## InF3 (indium trifluoride) [R-3c, no. 167], -3% (0001) biaxial strain
MACE-MPA-0+D3(BJ) (machine-learned potential) results
volume: 14.7 Å³ per atom
experimental value: unstrained InF3 (R-3c): volume 15.19 Å³/atom (diffraction)

## La2C2As4ClF [Pm, no. 6]
GGA-PBEsol results
volume: 23.3 Å³ per atom

## Ca2BaI6 [P-31m, no. 162], pressurized to 1 GPa
r²SCAN+rVV10 results
volume: 41.7 Å³ per atom

## Pd5ZnBi [P4/mmm, no. 123]
GGA-PBEsol results
volume: 16.7 Å³ per atom